At the DFT-r2SCAN level, neutral Hf on the W site (Hf_W) (site 1 of 2) in HfW2TiO8 (space group Imm2) (36 atoms per supercell) shows an avg. 1NN radial relaxation around the defect (+ outward, − inward) of 0.095 Å and a maximum host-atom displacement of 0.212 Å.

At the vdW-DF level, YSc5P6(010) (space group C2/m) (16.9 Å thick film) shows a mean density of states in a window of roughly ±0.2 eV centred on E_F of 0.209 states/eV per atom.

According to DFT-r2SCAN, Sn substituting for Si in BeAg2SiTe4 (space group I-4) (1 in 4) has an a of 6.285 Å, a c of 11.60 Å, an average distance from the dopant site to its 4 nearest neighbors of 2.772 Å and a relative change in volume per atom of 1.972 %.

According to DFT-HSE06, Sr2AsPF2 (space group Pm) has a volume per atom of 20.1 Å^3/atom.

At the GFN1-xTB (tight binding) level, TiV3N2 (space group Imma) shows a volume per atom of 10.4 Å^3/atom.

At the DFT-HSE06 level, the neutral Nb vacancy (V_Nb) in Nb2PtPd9 (space group P4/mmm) (vs. pure elements, 24 atoms/cell) (remark: doubtful: it includes the strain energy of another functional's geometry) shows an E_f of 2.89 eV.

At the HSEsol level, As replacing S (As_S) in corundum-type diindium trisulfide (1 in every 18 substituted) shows a theoretical widest band gap in the vicinity of the Fermi level of 0.499 eV, a theoretical energy of the lowest unoccupied state relative to the highest occupied state of 0.499 eV, a net magnetic moment of the simulation cell (spin only) of 1 μ_B and a maximum site-projected spin moment of 0.323 μ_B. As measured, undoped In2S3 (I41/amd) has a band gap of 2.12 eV (powder, optical characterisation).

At the DFT-HSE06 level, ordered Hg0.4Zn0.6S (space group Imm2) shows a theoretical smallest direct gap of 1.633 eV.